Simulation summary

A thin film exposing the (110) face of strontium calcium magnesium phosphide SrCaMgP2 (slab thickness of about 8 Å, surface indexed in the ordered cell) was studied in HISS, where its calculated energy band gap equals 1.60 eV.
Within AM05, the calcium molybdenum oxide CaMo2O4 in Cmcm, No. 63 is found to have a DOS near E_F (about ±0.4 eV) of 0.299 states/eV per atom.
Within MACE-MPA-0 (machine-learned potential), SrAgO2 in C2/m is found to have an atomic volume of 16.1 Å³/atom.
Within DFT-PBEsol, a (10-10) slab of niobium titanium carbide NbTi2C3 in P-3m1, No. 164 (film 8.0 angstroms in thickness) is found to have a calculated energy band gap of 0.00 eV.
Hg-site As in montroydite (HgO) in Pnma, No. 62 (1-in-16 replacement) was studied in r2SCAN+rVV10, where its unit-cell parameter a equals 6.854 Å, its length of lattice vector c equals 3.462 Å, its average distance from the impurity site to the 2 nearest atoms equals 1.798 Å and its relative change in volume per atom equals -2.324 %.
A (100) slab of potassium calcium bromide K2CaBr4 in C2/m, No. 12 (film 6.1 angstroms in thickness) was studied in DFT-PBEsol, where its specific surface energy equals 0.16 J/m².
The (001) surface of Ni4InSn6 in I-42m (14.1 Å film) was studied in DFT-r2SCAN, where its electron work function equals 4.57 eV.
Within DFT-r2SCAN, Mg2Mo3O8 in P63mc is found to have a unit-cell parameter a of 5.752 Å and a length of lattice vector c of 10.34 Å. Measurements on Mg2Mo3O8 (P63mc) find a = 5.763, c = 9.877 Å (293 K, diffraction).
MoReS3Te in Pm, No. 6 was studied in r2SCAN+rVV10, where its unit-cell parameter a equals 5.614 Å, its lattice constant b equals 3.229 Å and its length of lattice vector c equals 13.19 Å.
Within revTPSS, the strontium lead copper oxide SrPbCuO3 in C2/c, No. 15 (remark: doubtful: it includes the strain energy of another functional's geometry) is found to have an E_mix (ref. Sr2CuO3 and Pb2CuO3, both Immm) of -17.81 meV/atom.
A neutral S monovacancy (next to 1 Sn and 2 Ta) in a sheet of titanium tin tantalum sulfide TiSn2TaS8 (36-atom simulation cell) was studied in rev-vdW-DF2, where its DOS near E_F (about ±0.4 eV) equals 0.308 states/eV per atom.
Within DFT-HSE06, TaTi2WMo2 intermetallic in P4/mmm, No. 123 is found to have a calculated energy band gap of 0.00 eV.